| Compound | Space group | Case | lab value | Theory | Remark | Result |
|---|---|---|---|---|---|---|
| triclinic C$_3$H$_3$N$_7$O$_3$ | P$\bar{1}$ | +1.6% biaxial strain in the (100) plane | - | HSE06+D3 | - | lattice constant a 5.075 Å; lattice constant b 7.880 Å; lattice constant c 9.558 Å; density 1.707 g/cm³; mean distance to the nearest neighbour 1.192 Å; shortest distance from H to its first shell of neighbours 1.027 Å |
| TaMo8 | I4/mmm | - | - | EAM (force field) | - | elastic constant C44 110.6 GPa; Poisson's ratio (Hill average) 0.302; longitudinal speed of sound in a polycrystal 6.091 km/s; transverse speed of sound in a polycrystal 3.243 km/s; elastic Debye temperature 429.6 K |
| hcp Ni | - | +1.5% uniaxial strain along [0001] | unstrained Ni (Fm-3m): volume 10.94 Å³/atom (293 K, diffraction) | r2SCAN-L | - | volume 10.8 Å³/atom |
| tetragonal ScAgF$_4$ | P4/mmm | - | - | HSE06+BSE | - | binding energy of the lowest direct exciton 1.712 eV; reflectance at 589 nm 6.385 %; refractive index at 589 nm 1.676 |
| rhombohedral Cu$_6$Ni | R$\bar{3}$ | - | - | HISS | - | volume 11.6 Å³/atom |
| Nb3VCr2Co2 | Fmm2 | - | - | PET-OMat-S (machine-learned potential) | - | volume 14.1 Å³/atom |
| orthorhombic Ga$_5$Fe$_2$Ba | Immm | - | - | GGA-PBEsol | - | magnetic moment 0.30 μB/atom |
| orthorhombic SnSi$_2$O$_6$ | C222 | - | - | GGA-PBEsol | doubtful | hole mass (harmonic mean over directions) 1.936 m_e |